Calculated properties

- MnFe [P4/mmm]: SevenNet-0 (machine-learned potential) formation energy per atom 0.0 eV atom⁻¹
- Si3Ge [P-4m2]: DFT-r2SCAN bulk modulus B 91 GPa
- diamond-cubic Ge [Fd-3m]: DFT-r2SCAN bulk modulus B 72 GPa; vs expt.: bulk modulus 74 GPa (ultrasonic transit times to 6 GPa)
- In₂AlAs₂Sb [P3m1], Te-for-Sb substitution, -1.6% biaxial strain in the (0001) plane (indexed on the ordered cell), 1 in 4: DFT-r2SCAN (remark: doubtful: it includes the strain energy of another functional's geometry) substitution energy E_sub 0.1 eV
- Heusler Ru₂FeSn (110) surface, 4.3-Å-thick slab: DFT-PBEsol mean nearest-neighbour distance 2.508 Å, film thickness (nucleus to nucleus) 2.954 Å, minimum distance between any two atoms 2.430 Å
- orthorhombic iron tetraboride (010) surface, 10.5-Å-thick slab: DFT-PBEsol mean nearest-neighbour distance 1.741 Å, film thickness (nucleus to nucleus) 9.944 Å, minimum distance between any two atoms 1.632 Å
- Sn2S3Se [Imm2], Al substituting for Sn (next to 5 S and 1 Se), 12.5% Al: DFT-PBEsol (remark: doubtful) net spin magnetic moment per cell 0.238 μ_B, largest local magnetic moment (spin contribution) 0.057 μ_B
- KNaGeF₆ [F-43m], O-for-F substitution, x_O = 16.7%: DFT-PBE net spin magnetic moment per cell 1 μ_B, largest local magnetic moment (spin contribution) 0.730 μ_B
- zinc blende SnGe: PET-OMAD-S (machine-learned potential) average volume per atom 29 Å³/atom
- Sr₂HfRuO₆ [I4/m]: DFT-r2SCAN (remark: doubtful: it includes the strain energy of another functional's geometry) formation energy per atom -2.9 eV atom⁻¹
- NbMo3S8 [Pmm2], P substituting for S (site 3 of 4), 12.5% P: PBE+D3(BJ) (remark: doubtful) near-Fermi-level density of states (DOS, window half-width ≈ 0.4 eV) 0.384 states/eV per atom
- pentatantalum trisilicide [Fmmm], neutral vacant Ta site (4-fold site), Si-rich environment, 32 atoms per supercell: DFT-PBEsol (remark: doubtful: it includes the strain energy of another functional's geometry) defect formation energy 1.5 eV
- Sc₄AlGaN₆ (010) surface [C2/m], 4.6-Å-thick slab: DFT-PBE WF 3.1 eV
- SiGe [P3m1]: DFT-PBE calculated largest energy gap near the Fermi level 0.513 eV, calculated HOMO-LUMO energy gap ΔEHL 0.513 eV; vs expt.: Si0.5Ge0.5 (alloy, amorphous): optical gap 1.43 eV (film, hydrogenated a-Si,Ge:H, about 50 at.% Ge, magnetron sputtered, Tauc plot)
- PdNi [P-6m2]: DFT-PBEsol near-Fermi-level density of states (DOS, window half-width ≈ 0.4 eV) 1.643 states/eV per atom, near-EF spin polarization -61.75 %, largest local magnetic moment (spin contribution) 0.762 μ_B
- Hf2Ti2CN3 [R-3m]: DFT-PBEsol formation energy per atom -1.7 eV atom⁻¹
- Ti3O5 [Cmcm], (001) surface, 5.0 Å film: DFT-PBEsol surface energy per unit area 1.0 J m-2
- Pt4Tl2Bi3I3 [Cm]: r2SCAN+D3(BJ) unit-cell edge length a 14.42 Å, lattice constant b 7.941 Å, lattice constant c 5.982 Å, mass density 10.66 g/cm3, mean nearest-neighbour distance 2.756 Å, conventional unit-cell parameter β 91.46 deg
- Al2O3 [R3m], (11-20) surface, 4.5 Å film: HSE06@PBE calculated Eg^dir 4.854 eV; vs expt.: bulk Al2O3 (R-3c): band gap 8.8 eV
- In₃GaTe₄ [I422]: DFT-PBEsol mass density 6.520 g/cm3, mean nearest-neighbour distance 2.986 Å, unit-cell edge length a 8.178 Å, lattice constant c 7.042 Å, average nearest-neighbor distance around In (CN = 4) 3.037 Å, average nearest-neighbor distance around Ga (CN = 4) 3.452 Å
- potassium yttrium tetrafluoride, (11-20)-oriented slab, thickness t ≈ 8 Å (ordered-cell indices), Rb substitution at the outermost K sites: DFT-PBE conduction band minimum below the vacuum level 1.1 eV
- PbO [Pmn21], sheet, 4 layers: r2SCAN+D3(BJ) reciprocal of the direction-averaged inverse hole effective mass 2.428 mₑ
- TaNb3AsP3 [Pmm2], neutral Nb vacancy (next to 6 P), 32-atom cell: DFT-PBEsol near-Fermi-level density of states (DOS, window half-width ≈ 0.4 eV) 0.416 states/eV per atom
- magnesium tungsten oxide (110) surface [I4₁/amd], 7.1-Å-thick slab: SCAN (remark: doubtful: it includes the strain energy of another functional's geometry) surface energy per unit area 0.8 J m-2